V₃Mn₂ReCo₃Pt₃ (P1̄), under biaxial strain of -0.75% in the (100) plane by DFT (PBEsol) (remark: doubtful) → volume per atom 12.3 Å³ per atom
Sc₄CoCu₃ (P4/mmm), under biaxial strain of -3.6% in the (001) plane by DFT (PBEsol) (remark: doubtful) → largest single-site spin moment (m_max) 0.400 μ_B, total energy per atom referenced to zero strain 16.42 meV atom⁻¹
FeCoNi2B4 (Pm), +3% uniaxial strain along [100] by MACE-MPA-0 (machine-learned potential) → volume per atom 7.9 Å³ per atom
C₆H₄F₈N₂O₆ (P1̄), under biaxial strain of -0.8% in the (100) plane by HSE06+D3 → volume per atom 10.6 Å³ per atom; vs expt.: unstrained C6H4F8N2O6 (P-1): volume 11.69 Å³/atom (293 K, diffraction)
CeNiAlSn₃ (Cmcm) by DFT (PBEsol) → near-Fermi-level density of states (DOS, window half-width ≈ 0.4 eV) 1.385 states/eV per atom
CaNiSi₂ (P6₃/mmc) by mTASK → near-Fermi-level density of states (DOS, window half-width ≈ 0.2 eV) 0.256 states/eV per atom
CaPt₂AlSn (P4/nmm), uniaxial [110] strain of -2% by DFT (PBEsol) → volume per atom 19.8 Å³ per atom
VGe₂ (P6₂22), under biaxial strain of +2.4% in the (112̄0) plane by DFT (r2SCAN) → calculated band gap 0.00 eV